| compound | symmetry | system | theory | cell volume per atom [Å3/atom] | measured |
|---|---|---|---|---|---|
| Bi2Ge3Te6 | R3m | - | vdW-DF-cx | 30 | volume = 28.37 Å³/atom (diffraction) |
| KC2O2N5 | P2_1/c | - | r²SCAN | 14 | - |
| TmMoO4Cl | C2/m | - | r²SCAN | 17 | - |
| RaCo2(PO4)2 | P-3 | - | r²SCAN+U | 16 | - |
| Sc2Ni12P7 | P-6 | - | GGA-PBEsol | 12 | volume = 12.03 Å³/atom (diffraction) |
| Nb2PdTe6 | C2/m | - | r²SCAN+rVV10 | 27 | - |
| Sc3TaN4 | P63/mmc | - | r²SCAN | 11 | - |
| As4O6 | Fd-3m | - | HSE | 20 | volume = 16.97 Å³/atom (295 K, diffraction) |
| ZnMoTeO6 | P2_12_12 | - | r²SCAN+D4 | 13 | volume = 13.16 Å³/atom (293 K, diffraction) |
| CdSbP | P3m1 | - | optB86b-vdW | 23 | - |
| SnTe2 | P-3m1 | - | optB86b-vdW | 31 | - |
| Sr2Ir2Ge | Immm | - | r²SCAN | 23 | - |
| MgZr4C3 | P6_3/mmc | NM calculation | r²SCAN | 16 | - |
| Nb3Co | Pm-3n | - | r²SCAN | 16 | - |
| Pb2SnO4 | P42/mbc | - | r²SCAN | 18 | - |
| LaMnFeSi2 | P4/nmm | - | r²SCAN | 18 | - |
| Cu5Zn2Si | I4/mmm | - | r²SCAN | 12 | - |
| Cd2ZnO3 | Imm2 | - | HSE | 15 | - |
| NaBi3O4Cl2 | Amm2 | - | rev-vdW-DF2 | 19 | - |
| Tc2Si | I4/mmm | - | r²SCAN | 13 | - |
| LaCoGe2 | Cmcm | - | r²SCAN | 19 | - |
| TaNb2Ga | Cmmm | - | r²SCAN | 17 | - |
| ordered MoSe0.5S1.5 | P3m1 | - | r²SCAN+rVV10 | 19 | - |
| NbMoSe4 | P-6m2 | - | rev-vdW-DF2 | 21 | - |
| Ce3Al | Pm-3m | - | r²SCAN | 27 | Ce3Al (P63/mmc): volume = 29.27 Å³/atom (diffraction) |
| Y3Bi2Te | Immm | - | r²SCAN+rVV10 | 30 | - |
| Zn2GeSiP4 | I-4 | - | HSE | 20 | - |
| Ho4GaS3 | Pm-3m | - | GGA-PBEsol | 21 | - |
| LiLuTeS | P3m1 | - | r²SCAN+rVV10 | 25 | - |
| RbPO2F2 | Pnma | - | GGA-PBEsol | 17 | volume = 17.12 Å³/atom (diffraction) |
| ordered Cs0.75K0.25S | Immm | - | r²SCAN+rVV10 | 37 | - |
| GdCuSi2 | Cmcm | - | r²SCAN | 17 | - |